- A15 trichromium silicide: r²SCAN-L volume 11.2 Å³ per atom [experiment: volume 11.81 Å³/atom (diffraction)]
- orthorhombic Zn2ZrHf5O2 (space group Amm2, no. 38), at p = 16 GPa: OFR2 density of states within about 0.2 eV of the Fermi level 0.601 states/eV per atom
- cubic VHf (space group Pm-3m, no. 221), ↑↑↓↓ spin order: OFR2 density of states within about 0.4 eV of the Fermi level 0.814 states/eV per atom, largest spin moment on one atom 2.025 μB
- tetragonal GeSe2 (germanium diselenide) (space group I-42d, no. 122), (001) biaxial strain, ε = +1.6%: TASK mean electron mass 0.85 electron masses
- orthorhombic Al2Ru3Cr (space group Cmmm, no. 65): PBEsol net moment 0.12 μB per atom
- Ti2WFe3 (space group P4/mmm): PBEsol+SOC net moment 0.30 μB per atom
- TiMn2Pt (space group P4/mmm), spins parallel: LDA volume 12.7 Å³ per atom
- tetragonal Mo3NbTa2 (space group I4/mmm, no. 139), I4/mmm-type order, 67% pairs of dissimilar atoms: r2SCAN density of states within about 0.4 eV of the Fermi level 0.744 states/eV per atom, energy relative to the P4/mmm order 0.603 meV/atom